Computed values

Crystal  Space group  Method  Mean atomic volume [Å³/atom]  measured
Sc17CO6N10  C2/m  r²SCAN  11.3  -
monoclinic ditellurium pentoxide (Te₂O₅)  No. 15  r2SCAN+rVV10  12.8  Te2O5 (P21): volume 13.85 Å³/atom (diffraction)
cubic germanium monoselenide  -  HSEsol  21.4  GeSe (Pnma): volume 22.91 Å³/atom (diffraction)
trigonal hafnium osmium arsenide (HfOsAs)  No. 157  r2SCAN+rVV10  16.1  -
cubic Cu₆BeAl intermetallic  No. 225  r²SCAN  11.4  -
orthorhombic titanium molybdenum nitride (TiMo₃N₄)  No. 42  r²SCAN  9.9  -
Bi2Te3-type In2Te3  R-3m  rev-vdW-DF2  30.8  In2Te3 (F-43m): volume 35.18 Å³/atom (diffraction)
hexagonal hafnium molybdenum boride (HfMoB₄)  No. 191  r²SCAN  9.3  -
monoclinic AlGeO₃  No. 14  HSE  10.5  -
monoclinic barium iodate (Ba(IO₃)₂)  No. 4  r2SCAN+rVV10  18.1  -
Be2SnGeP4  I-4  r²SCAN  18.7  -
monoclinic manganese tantalum oxide (Mn₃TaO₈)  No. 12  HSE  10.1  -
tetragonal Ca₄TlPb₃ intermetallic  No. 123  r²SCAN  29.7  -
orthorhombic thorium protactinium carbide (Th₃PaC₄)  No. 42  r²SCAN  18.6  -
trigonal mercury tantalum selenide (Hg₂Ta₃Se₆)  No. 156  GGA-PBEsol  22.8  -
hexagonal nickel indium germanide (Ni₃InGe₂)  No. 191  r²SCAN  14.7  -